Calculated properties

HfTaGaC (space group No. 186) / DFT-r2SCAN / K_0: 182 GPa
Pr2Ir3Al (space group No. 194) / DFT-PBEsol / K_0: 165 GPa
antimony trisulfide (Sb2S3) (space group No. 14) / r2SCAN+rVV10 / K_0: 20 GPa [experimental value: Sb2S3 (Pnma): bulk modulus = 27.2 GPa (300 K, synchrotron powder XRD)]
Na24Er7LuBr48 (space group No. 2) / r2SCAN+rVV10 / K_0: 22 GPa